Simulation summary

Within DFT-PBEsol, La$_2$CuSi (Amm2) is found to have an average DOS within approximately ±0.2 eV of the Fermi level of 0.989 states/eV per atom, an average Fermi velocity of 2.399 10⁵ m/s, a shear modulus (VRH average) of 18.60 GPa, an aggregate Young's modulus Y (VRH) of 50.00 GPa, an intraband plasma frequency ω$_p$ (isotropic average) of 2.940 eV and a ρ × λ (directional average) of 16.90 10⁻¹⁶ Ω m².
Y$_3$Zn$_2$Ga (C2/m) was studied in DFT-PBEsol, where its calculated band gap E$_g$ equals 0.00 eV.
Within DFT-PBEsol, BaCaZnS$_3$ (Cmcm) is found to have an average high-frequency dielectric constant of 5.490 and a static refractive index n(0) averaged over directions of 2.343.
Zn2SnSiP4 (I-4) was studied in DFT-PBEsol, where its mean atomic volume equals 20.4 A^3/atom.
Within BEEF-vdW, SrCdSi (P63/mmc) is found to have a ΔE$_f$ of -0.33 eV atom⁻¹.
Zr$_3$PtCu$_2$Al$_3$ (P$\bar{6}$2m) was studied in DFT-r2SCAN, where its average DOS within approximately ±0.2 eV of the Fermi level equals 0.452 states/eV per atom.
Within DFT-r2SCAN, Ru$_5$PdSi$_4$ (P4/mmm) is found to have a 300 K lattice-scattering resistivity in the basal plane of 14.31 micro-ohm cm, a c-axis resistivity due to electron-phonon scattering at 300 K of 82.54 micro-ohm cm, an e-ph coupling constant of 0.665 and a conduction-electron mean free path at 300 K of 8.662 nm.
Within optB86b-vdW, Pb$_2$Sn$_2$Se$_3$Te (Pmmm) is found to have a mean atomic volume of 29.4 A^3/atom.
NaAgZnSiTe4 (I-4) was studied in DFT-PBEsol, where its mean atomic volume equals 30.6 A^3/atom.
Sc2InAlN4 (Pm) (-2% uniaxial strain along [010]) was studied in DSH, where its calculated band gap E$_g$ equals 3.47 eV.
Within DFT-r2SCAN, L12 FePt$_3$ (Pm$\bar{3}$m) (uniaxial strain ∥ [110]: +1.5%) (remark: not the ground state) is found to have a mean atomic volume of 14.8 A^3/atom. Measurements on unstrained FePt3 (Pm-3m) find a volume of 14.42 Å³/atom (diffraction).
NaLiBaSnO$_4$ (I$\bar{4}$) was studied in DFT (LDA), where its electron effective mass m* equals 0.40 m_e.
Rb$_2$CrH$_5$ (P4/mmm) was studied in DFT-PBEsol (remark: not the ground state; doubtful), where its electron effective mass m* equals 0.67 m_e.
YAu (P6$_3$/mmc) was studied in MACE-MPA-0 (machine-learned potential), where its ΔE$_f$ equals -0.74 eV atom⁻¹.
Within rSCAN, ordered In$_{0.5}$Ga$_{0.5}$N (P3m1) (-3% strain along [0001], no Poisson relaxation) is found to have a calculated direct gap E$_g$,dir of 0.895 eV. Experiment gives In0.5Ga0.5N (alloy, wurtzite, P63mc) a band gap of 1.75 eV (film, 295 K, optical absorption).
Within OFR2, Y$_2$RuZn (P4/mmm) is found to have a ΔE$_f$ of -0.37 eV atom⁻¹.
Within evGW@r²SCAN, KTaAs2 (I-42d) (+0.8% biaxial strain in the (001) plane) is found to have a calculated direct gap E$_g$,dir of 1.365 eV.
Within rev-vdW-DF2, AgHg$_2$I$_5$ (P1) is found to have a directionally averaged hole effective mass (harmonic mean) of 0.906 m_e.
BaLaBS$_4$ (C2/m) was studied in DFT-r2SCAN, where its static ε$_r$ equals 13.5.
Within DFT-PBEsol, ordered AlAs$_{0.75}$Sb$_{0.25}$ (R3m) is found to have a directionally averaged hole effective mass (harmonic mean) of 0.252 m_e, a shear modulus (VRH average) of 36.05 GPa, an aggregate Young's modulus Y (VRH) of 91.51 GPa, a single-crystal elastic constant C11 of 120.3 GPa and a single-crystal elastic constant C12 of 41.35 GPa.
Within DFT-PBEsol, ordered GaAs$_{0.8}$Sb$_{0.2}$ (Imm2) (remark: without LO-TO splitting) is found to have a highest optical phonon frequency at Γ of 260 cm^-1.
Within DFT-r2SCAN, CuSbSe (Pnma) is found to have a lattice parameter a of 12.35 Å, a unit-cell parameter b of 4.127 Å, a length of lattice vector c of 5.845 Å, a density of 5.893 g/cm3 and a mean nearest-neighbour distance of 2.462 Å.
Li$_2$AgPSe$_3$S (Cm) was studied in DFT-r2SCAN, where its ΔE$_f$ equals -0.69 eV atom⁻¹.
Within DFT-HSE06, RuCuAl2 (R3m) is found to have a calculated band gap E$_g$ of 0.00 eV.
AgScSnS4 (Imma) was studied in MGGAC, where its calculated direct gap E$_g$,dir equals 0.770 eV.
Within vdW-DF2, Na$_2$ZnOTe (P4/mmm) is found to have a ΔE$_f$ of -1.14 eV atom⁻¹.
Within DFT-HSE06, anti-CdI2-type Ta$_2$C (sheared by +1.2% between the [11$\bar{2}$0] and [1$\bar{1}$00] axes) (remark: doubtful) is found to have an average Fermi velocity of 4.656 10⁵ m/s.
Within BLYP, D022 MoNi$_3$ is found to have an average DOS within approximately ±0.2 eV of the Fermi level of 0.767 states/eV per atom and an average Fermi velocity of 3.107 10⁵ m/s.
stannite Cu2CdSnSe4 (I-42m) was studied in DFT-r2SCAN, where its density equals 5.699 g/cm3, its mean nearest-neighbour distance equals 2.472 Å, its lattice parameter a equals 5.852 Å, its length of lattice vector c equals 11.47 Å and its average distance from the Cd site to its 4 nearest neighbors equals 2.661 Å. In experiments on Cu2CdSnSe4 (I-42m), the density is 5.75 g/cm³ (tetragonal, experimental) and a = 5.831, c = 11.394 Å (stannite, 300 K).
Pb$_5$HgSe$_6$ (C2/m) was studied in HISS+SOC, where its calculated direct gap E$_g$,dir equals 0.763 eV.
Within DFT-PBEsol, HfPdGe (P6$_3$mc) (remark: without LO-TO splitting) is found to have a highest optical phonon frequency at Γ of 232 cm^-1.
BaCu$_2$SnS$_3$Se (P1) was studied in DFT-r2SCAN, where its mean atomic volume equals 24.9 A^3/atom.